- C14H10N2 (P2_1/c), at 1 GPa: r²SCAN+D3(BJ) cell parameter a 10.41 Å, unit cell dimension b 5.443 Å, lattice constant c 7.824 Å, density ρ 1.562 g/cm³, mean nearest-neighbor separation 1.140 Å, distance from carbon to the closest atom in its first coordination shell 1.079 Å [observed: C14H10N2 (P21/c): a = 10.756, b = 5.601, c = 8.329 Å (single crystal, 296 K, single-crystal X-ray diffraction, on the paper's own axes)]
- TiCo7 (Fm-3m): DFT (PBEsol) wavenumber of the lowest-lying optical phonon at the Brillouin zone centre (negative if imaginary) 113.7 1/cm